Simulation summary

GFN1-xTB (tight binding) predicts that GeSi₉ [Cm] (+1% uniaxial strain along [010]) has an electron effective mass of 0.37 electron masses.
PBEsol gives defect chalcopyrite CdGa2Se4 [I-4] a volume of 25.3 Å³ per atom. Measurements on CdGa2Se4 (I-4) find a volume of 25.28 Å³/atom (diffraction).
TASK gives Cd₂MgS₂Se [Imm2] a calculated smallest direct gap of 3.236 eV.
PET-OMat-S (machine-learned potential) gives HfTi₄V₂N₇ [R3m] a bulk modulus of 260 GPa.
LDA gives VSnS₄ [P2/m] (-1.5% biaxial strain in the (100) plane) a magnetic moment of 0.11 μB per atom.
PBE gives YGaN₂ [I4₁/amd] (on the lattice of YInN2) a lowest optical phonon at the zone centre (negative if imaginary) of -237.3 cm⁻¹.
PBE predicts that CuAu-I-type MnPd has a volume of 14.8 Å³ per atom. In experiments on it, the volume is 14.84 Å³/atom (diffraction).
SevenNet-l3i5 (machine-learned potential) predicts that Mn6SnGe [P4/mmm] (+1.5% uniaxial strain along [100]) (remark: not the ground state) has an energy relative to the unstrained cell of 1.318 meV/atom and a uniaxial stress, positive in tension of 2.029 GPa.
PBEsol predicts that Mo3C2Si [P63/mmc] has an elastic constant C33 of 397.8 GPa and an elastic constant C44 of 166.0 GPa.
WC predicts that WMoN2Br2 [P-6m2] has a calculated band gap of 0.00 eV.
PBE gives Sr₂ZrSnO₆ [C2/m] (+0.75% biaxial strain in the (001) plane) an energy relative to the unstrained cell of 1.117 meV/atom and a mean in-plane stress, positive in tension of 1.920 GPa.
PBE predicts that HfAu₂ [I4/mmm] has a lowest optical phonon at the zone centre (negative if imaginary) of 100.5 cm⁻¹.
PBE gives a sheet of Ti₂S₃Se (+1% uniaxial strain along a shortest lattice vector) (remark: doubtful) an electron affinity of 5.91 eV.
PBEsol gives MgGeTi2O6 [R3] a volume of 10.9 Å³ per atom.
MACE-MPA-0 (machine-learned potential) gives Ni₂AgIn [P-6m2] (+3% biaxial strain in the (0001) plane, other dimensions held) an energy relative to the unstrained cell of 16.27 meV/atom and a mean in-plane stress, positive in tension of 4.504 GPa.
MACE-MPA-0 (machine-learned potential) gives Li₄MgGeO₄ [C2/m] a formation energy of -1.67 eV per atom.
WC predicts that PbSn [R-3m] (started as R3m) has a formation energy of 0.12 eV per atom.
PET-OMAD-S (machine-learned potential) predicts that TiMoN2 [P4/mmm] has a bulk modulus of 300 GPa.
PBEsol predicts that hexagonal Laves phase TiFe₂ (+3% uniaxial strain along [11-20], other dimensions held) has a mean distance to the nearest neighbour of 2.434 Å, a shortest distance from Fe to its first shell of neighbours of 2.275 Å and a longest distance from Fe to its first shell of neighbours of 2.447 Å.
PBEsol predicts that Ga₅BN₃P₃ [Cm] has a density of states within about 0.4 eV of the Fermi level of 0.058 states/eV per atom.
PBE gives InGaAl₈P₁₀ [Cm] a density of 2.761 g/cm³, a mean distance to the nearest neighbour of 2.387 Å, a lattice constant a of 20.38 Å, a lattice constant b of 3.928 Å, a lattice constant c of 11.09 Å and a β of the conventional cell of 105.8 °.
PBEsol predicts that defect chalcopyrite ZnGa₂S₄ [I-4] has a volume of 20.6 Å³ per atom.
r²SCAN predicts that BaFe₂HfO₆ [R-3c] has a magnetic moment of 0.00 μB per atom.
PET-OMat-S (machine-learned potential) gives YSc₂N₃ [C2/m] a volume of 12.6 Å³ per atom.